r2SCAN+U run on Cu2MgV2O8 in C2/m finished: atomic volume = 11.2 Å³/atom [observed: Cu2MgV2O8 (P21/c): volume = 11.92 Å³/atom (diffraction)]
r2SCAN+U run on orthorhombic VK2Br2F4 in Fmmm finished: atomic volume = 22.4 Å³/atom
DFT-r2SCAN run on tetragonal RhNi8 in I4/mmm finished: atomic volume = 11.0 Å³/atom
r2SCAN+U run on rhombohedral NaMgFeS3O12 in R-3 finished: atomic volume = 12.8 Å³/atom
DFT-r2SCAN run on monoclinic UTl2Li2S4 in C2/m finished: atomic volume = 23.6 Å³/atom
DFT-r2SCAN run on orthorhombic Ru2La7Ge2 in Imm2 finished: atomic volume = 28.5 Å³/atom
DFT-r2SCAN run on Cr2B in I4/mcm finished: atomic volume = 9.2 Å³/atom [observed: volume = 9.67 Å³/atom (diffraction)]
r2SCAN+rVV10 run on monoclinic TiLaRbS4 in P21/m finished: atomic volume = 27.9 Å³/atom
DFT-r2SCAN run on Ba4PtGa3 in Pmm2 finished: atomic volume = 33.6 Å³/atom
DFT-r2SCAN run on hexagonal InMgDy in P-62m finished: atomic volume = 25.2 Å³/atom
DFT-r2SCAN run on Li3Au5 in Cmmm finished: atomic volume = 15.7 Å³/atom
DFT-r2SCAN run on tetragonal Ir2BaGeB in I4mm finished: atomic volume = 19.6 Å³/atom